Compound & Space group & System & Method & Remark & Result & expt. \\
\hline
Ruddlesden–Popper cesium tetrachlorocadmate & I4/mmm & - & HSE & - & atomic volume 34.6 Å³/atom & volume = 33.36 Å³/atom (diffraction) \\
barium calcium bismuth oxide (Ba$_4$CaBi$_2$O$_2$) & P4/mmm & - & HISS+SOC & - & Debye temperature from elastic wave velocities 197.0 K & - \\
magnesium lanthanum gold phosphide (MgLaAuP$_2$) & P3m1 & - & PET-OMAD-S (machine-learned potential) & - & ΔH$_f$ -0.95 eV/atom & - \\
lanthanum tantalum germanide (LaTa$_2$Ge$_2$) & I4/mmm & - & GGA-PBEsol & - & softest optical mode frequency at q = 0 (negative if unstable) 119.8 cm^-1; ab-plane electron-phonon resistivity at 300 K 12.14 μΩ cm; e-ph resistivity at 300 K (I ∥ c) 31.84 μΩ cm; electron-phonon coupling strength λ 0.192; electronic mean free path at T = 300 K 13.13 nm & - \\
osmium bismuth antimonide (OsBiSb) & Pmn2$_1$ & - & PET-OMat-S+D3(BJ) (machine-learned potential) & - & compression modulus 125 GPa & - \\
CdIn$_4$P$_4$S & R3m & - & PET-OMAD-S (machine-learned potential) & - & atomic volume 25.3 Å³/atom & - \\
vanadium gallium oxide (VGaO$_2$) & R$\bar{3}$m & - & r²SCAN+D3(BJ) & doubtful: the cells may be in different spin or electronic states, so their differences needn't come from the stated change & density of electronic states g(E) within roughly 0.2 eV on either side of the Fermi level 0.617 states/eV per atom; average v$_F$ 2.869 10⁵ m/s & - \\
SnCd$_5$S$_2$Te$_4$ & Cm & - & TASK & - & density of electronic states g(E) within roughly 0.4 eV on either side of the Fermi level 0.071 states/eV per atom & - \\
LaCuGa$_2$Al intermetallic & Imm2 & using the LaPtGa$_2$Al cell parameters & HISS+SOC & - & density of electronic states g(E) within roughly 0.2 eV on either side of the Fermi level 0.228 states/eV per atom & - \\
nickel platinum bromide (NiPtBr$_6$) & R$\bar{3}$ & - & r²SCAN & not the ground state; without LO-TO splitting & highest phonon wavenumber at q = 0 (without LO–TO splitting) 215 cm^-1 & - \\
MnCo2Al3 & Cmmm & - & HISS & not the ground state & atomic volume 12.9 Å³/atom & - \\
platinum silicide (Pt$_3$Si$_2$) & R$\bar{3}$m & using the Co$_3$Si$_2$ cell parameters & GGA-PBEsol & - & softest optical mode frequency at q = 0 (negative if unstable) -158.0 cm^-1 & - \\
Be$_2$SiCN$_4$ & I2$_1$2$_1$2$_1$ & - & GGA-PBEsol & - & ΔH$_f$ -0.77 eV/atom & - \\
Pt$_2$Se$_3$Te & P3m1 & -1% [1$\bar{1}$00] uniaxial strain & r²SCAN+D3(BJ) & without LO-TO splitting & highest phonon wavenumber at q = 0 (without LO–TO splitting) 224 cm^-1 & - \\
Ag$_5$Sn intermetallic & C2 & (100) plane strained biaxially by -3%, remaining dimensions unchanged & PET-MAD-S 1.6 (machine-learned potential) & - & softest optical mode frequency at q = 0 (negative if unstable) 70.91 cm^-1 & - \\
rubidium yttrium oxide (RbYO$_2$) & P6$_3$/mmc & - & GGA-PBEsol & - & atomic volume 16.6 Å³/atom & - \\
HfZr$_4$Cu intermetallic & P4/mmm & - & PET-MAD-S 1.6 (machine-learned potential) & - & softest optical mode frequency at q = 0 (negative if unstable) 69.08 cm^-1 & - \\
copper zinc germanide (Cu$_6$ZnGe) & P$\bar{6}$m2 & - & SevenNet-0 (machine-learned potential) & - & stiffness matrix element C44 19.54 GPa; Poisson's ratio ν$_H$ in the Hill approximation 0.409; longitudinal wave velocity of the polycrystalline aggregate 4.128 km/s; shear sound speed (polycrystalline) 1.619 km/s; Debye temperature from elastic wave velocities 235.3 K & - \\
Al$_4$P$_2$BiSb & P$\bar{4}$m2 & - & PET-OMAD-S (machine-learned potential) & - & Hill shear modulus 29.25 GPa; Hill-averaged Young's modulus 75.74 GPa; stiffness matrix element C11 104.3 GPa; stiffness matrix element C12 32.96 GPa; stiffness matrix element C13 48.43 GPa; stiffness matrix element C33 85.41 GPa & - \\
strontium iron rhodium phosphide (SrFeRhP$_2$) & I$\bar{4}$m2 & - & optB88-vdW & - & atomic volume 17.7 Å³/atom & - \\
ScAlO$_3$ (scandium aluminate) & P2$_1$/m & biaxially strained by +1.5% in the (100) plane & r²SCAN & - & d$_{max}$ from O to its first coordination shell 2.185 Å; out-of-plane strain normal to (100) -1.549 % & - \\
lithium palladium phosphide (LiPdP) & F$\bar{4}$3m & - & HSE12s & - & compression modulus 100 GPa & - \\
FeRh$_2$In intermetallic & R$\bar{3}$m & biaxially strained by +2% in the (0001) plane & HSE & not the ground state & density of electronic states g(E) within roughly 0.4 eV on either side of the Fermi level 0.355 states/eV per atom; highest zone-center phonon frequency of the computed cell 211.6 cm^-1; largest atomic spin magnetic moment 3.814 μB; strain energy per atom 11.86 meV atom⁻¹; average in-plane normal stress (+ tensile, − compressive) 6.289 GPa & - \\
Ga$_7$P$_2$N$_2$Sb$_3$ & R3m & - & r²SCAN & without LO-TO splitting & highest phonon wavenumber at q = 0 (without LO–TO splitting) 620 cm^-1 & - \\
Ca2SeTe & P-6m2 & - & HSE & doubtful: it includes the strain energy of another functional's geometry & ΔH$_f$ -1.85 eV/atom & - \\
Bi$_2$O$_2$Te (bismuth oxytelluride) & I4/mmm & - & HSE & - & ΔH$_f$ -0.82 eV/atom & - \\
Pt (platinum) & - & biaxially strained by +2.25% in the (111) plane & LDA (VWN) & - & ρλ figure of merit for basal-plane transport 4.021 10⁻¹⁶ Ω m²; ρ$_0$ × λ (∥ c) 3.114 10⁻¹⁶ Ω m² & - \\
Mg$_4$PdIn intermetallic & I422 & - & rMS-RPBEl & - & density of electronic states g(E) within roughly 0.2 eV on either side of the Fermi level 0.332 states/eV per atom & - \\
magnesium cadmium zinc selenide (MgCdZn$_3$Se$_5$) & R3m & - & r²SCAN & - & softest optical mode frequency at q = 0 (negative if unstable) 28.32 cm^-1; relative permittivity ε$_r$ (electronic contribution, averaged over directions) 5.936; polarization-averaged long-wavelength refractive index 2.436 & - \\
FePbF6 & Fm-3m & - & HSE & - & density of electronic states g(E) within roughly 0.2 eV on either side of the Fermi level 0.025 states/eV per atom; spin polarization around the Fermi energy -72.73 %; largest atomic spin magnetic moment 4.242 μB & - \\
Cd$_3$Hg$_2$S$_2$Te$_3$ & Imm2 & - & PET-MAD-S 1.6+D3(BJ) (machine-learned potential) & - & compression modulus 47 GPa & - \\
sodium silver telluride (NaAgTe) & F$\bar{4}$3m & - & PET-MAD-S 1.6 (machine-learned potential) & - & longitudinal wave velocity of the polycrystalline aggregate 3.048 km/s; shear sound speed (polycrystalline) 1.490 km/s; Debye temperature from elastic wave velocities 165.8 K & - \\